First-principles data

Q: What does PBE give for tetragonal O9Sr3Ti2Zr (No. 123)?
A: The cell length a is 4.036 angstrom, the unit-cell edge length c is 12.01 angstrom, the ρ is 5.041 g cm⁻³, the average nearest-neighbour interatomic distance is 2.142 angstrom, the minimum first-shell coordination distance d_min of Ti is 1.927 angstrom and the distance from Ti to its farthest first-shell neighbor is 2.018 angstrom.

Task: estimate the PBEsol result for C14 Mn2Zr (No. 194).
Answer: heat of formation -0.2 eV per atom
As measured, Mn2Zr (P63/mmc) has a formation enthalpy of -74.1 kJ/mol (powder, high-temperature direct synthesis calorimetry).

Q: What does r²SCAN+rVV10 give for cubic BiCu2Ni (No. 225)?
A: The mean density of states in a window of roughly ±0.2 eV centred on EF is 0.366 states/eV per atom and the mean Fermi velocity ⟨vF⟩ is 6.149 10⁵ m/s.

Task: estimate the PBE result for ZrVCl6 (Fm-3m) (remark: not the ground state).
Answer: magnetization M 0.4 μB/atom

Q: What does r²SCAN give for orthorhombic hafnium(IV) silicate (No. 65) (remark: doubtful: it includes the strain energy of another functional's geometry)?
A: The heat of formation is -3.1 eV per atom.
Measurements on HfSiO4 (I41/amd) find a formation enthalpy of -2050 kJ/mol (powder, 298 K, drop solution calorimetry).

Task: estimate the SevenNet-0 (machine-learned potential) result for orthorhombic MnNi2Pt (No. 25).
Answer: average volume per atom 13 A^3/atom

Q: What does GW (G0W0@PBE) give for rhombohedral ordered Cd0.5Zn0.5Se0.5Te0.5 (No. 160)?
A: The computed bandgap is 1.5 eV.

Task: estimate the PBEsol result for hexagonal ordered Sr0.5Ca0.5Mg2 (No. 186) ((0001) in-plane biaxial strain of -1.5%).
Answer: lattice strain Δd/d0 of the (0001) planes 1.051 %

Task: estimate the r²SCAN result for cubic Ni3O4Zn (No. 223).
Answer: heat of formation -1.1 eV per atom

Q: What does r²SCAN give for rhombohedral GeLi2MoO6 (No. 148) (P = 2 GPa)?
A: The ΔV/V0 is -1.105 %.

Task: estimate the r²SCAN result for triclinic CdHg3MgTe6Zn (No. 1) (+3.6% [010] uniaxial strain, lateral dimensions fixed).
Answer: average nearest-neighbour interatomic distance 2.781 angstrom, minimum first-shell coordination distance d_min of Mg 2.810 angstrom and distance from Mg to its farthest first-shell neighbor 2.832 angstrom

Q: What does PBEsol give for monoclinic Co2InSb (No. 4) (+0.75% uniaxial strain parallel to [001]) (remark: doubtful: the average over energy may be far from the value at the Fermi level itself, and can even change the other way)?
A: The mean density of states in a window of roughly ±0.2 eV centred on EF is 0.602 states/eV per atom.

Q: What does r²SCAN give for Sr2InVO6 (Fm-3m) (on the lattice of Sr2InTaO6)?
A: The average nearest-neighbour interatomic distance is 2.135 angstrom and the average V-site bond length (6 nearest neighbors) is 1.910 angstrom.

Task: estimate the PBEsol result for trigonal Ba2O9SrTi3 (No. 156).
Answer: computed min. direct gap 2.619 eV

Task: estimate the PBEsol result for trigonal IMgPZn (No. 156) (P = 8 GPa).
Answer: conduction-band effective mass 0.20 m_0

Task: estimate the PBEsol result for defect chalcopyrite Al2HgSe4 ((110) in-plane biaxial strain of +3%) (remark: doubtful).
Answer: εs 12

Q: What does PBE give for κ-AlCFe3 (No. 221)?
A: The mean density of states in a window of roughly ±0.2 eV centred on EF is 0.899 states/eV per atom, the spin polarization around the Fermi energy is -62.33 %, the maximum local spin moment is 1.111 Bohr magnetons, the free-carrier plasma energy averaged over all directions is 2.347 eV and the orientationally averaged ρλ figure of merit is 15.05 10⁻¹⁶ Ω m².

Task: estimate the LDA result for MnNiP (P-62m).
Answer: cell length a 5.722 angstrom, unit-cell edge length c 3.372 angstrom, ρ 7.533 g cm⁻³, average nearest-neighbour interatomic distance 2.213 angstrom, minimum first-shell coordination distance d_min of Mn 2.292 angstrom and distance from Mn to its farthest first-shell neighbor 2.624 angstrom

Task: estimate the PBE result for trigonal ordered Si0.5Ge0.25Sn0.25 (No. 156).
Answer: heat of formation 0.2 eV per atom

Task: estimate the LAK result for ScGaN2 (P4/mmm).
Answer: average volume per atom 11 A^3/atom

Q: What does PBE give for B2 TiAl (Pm-3m)?
A: The average volume per atom is 16 A^3/atom.

Task: estimate the r²SCAN+D3(BJ) result for trigonal GeSSe (No. 156).
Answer: incompressibility 40 GPa

Task: estimate the PBE result for Al2PAs (R3m) (+3% uniaxial strain along [0001], other dimensions held) (remark: without LO-TO splitting).
Answer: ω_max(Γ) 390 cm-1

Q: What does PBEsol give for rocksalt indium mononitride?
A: The Debye temperature from elastic wave velocities is 498.5 K and the mean density of states in a window of roughly ±0.2 eV centred on EF is 0.009 states/eV per atom.
When InN (P63mc) is measured, the Debye temperature is 674 K (300 K).